HSE gives Ba$_2$SrMoO$_6$ [No. 14] a calculated least direct gap of 3.69 eV.
HSE predicts that MgMn$_2$SnO$_6$ [No. 146] has a calculated least direct gap of 1.37 eV and a calculated band gap with spin-orbit coupling of 1.24 eV.
HSE gives Gd3SbO7 [Cmcm] a calculated least direct gap of 4.94 eV and a calculated band gap with spin-orbit coupling of 4.62 eV.
HSE gives half-Heusler LiMgAs a calculated least direct gap of 2.50 eV.
r2SCANh predicts that YScN$_2$ [No. 166] has a calculated least direct gap of 1.68 eV, a calculated band gap with spin-orbit coupling of 0.96 eV, a density of 5.19 g/cm³ and an energy above competing phases of 60 meV/atom.
In the lab, TmVO4 (I41/amd) shows a band gap of 3.7 eV (optical measurement). r²SCAN gives TmVO4 [I41/amd] (remark: 4f levels left out) a calculated least direct gap of 3.31 eV.
r²SCAN predicts that Sr$_3$Sc$_2$Ge$_3$O$_{12}$ garnet has a calculated least direct gap of 4.04 eV.
HSE predicts that La2N2S [C2/c] has a calculated least direct gap of 1.37 eV.
HSE gives ScTeBr [No. 59] a calculated least direct gap of 1.45 eV.
r2SCANh gives Bi$_2$MgSnO$_6$ [No. 146] a calculated least direct gap of 4.51 eV, a calculated band gap with spin-orbit coupling of 3.84 eV, a density of 8.21 g/cm³ and an energy above competing phases of 36 meV/atom.
r2SCAN+rVV10 gives Mg2HgZnS4 [I-42m] a calculated least direct gap of 2.18 eV.
HSE predicts that Li5PSe4Cl2 [Cm] has a calculated least direct gap of 3.07 eV.
When LiNbO3 (R3c) is measured, the smallest direct gap is 3.9 eV (single crystal, 298 K, direct transition) and the band gap is 4.19 eV (ultraviolet reflectivity). When LiNbO3 (trigonal 3m, R3c) is measured, the density is 4.64 g/cm³ (single crystal). HSE06+D3 gives ilmenite-type LiNbO$_3$ a calculated least direct gap of 5.60 eV, a calculated band gap with spin-orbit coupling of 5.60 eV, a density of 4.61 g/cm³ and an energy above competing phases of 38 meV/atom.
HSE gives ZnSnAsP [No. 24] a calculated least direct gap of 1.14 eV.
HSE predicts that tetragonal silver mercury tin telluride (Ag₂HgSnTe₄) [I4̄] has a calculated least direct gap of 0.50 eV and a calculated band gap with spin-orbit coupling of 0.24 eV.
r2SCAN+U predicts that Na$_2$CoGeO$_4$ [No. 31] has a calculated least direct gap of 2.27 eV and a calculated band gap with spin-orbit coupling of 2.27 eV.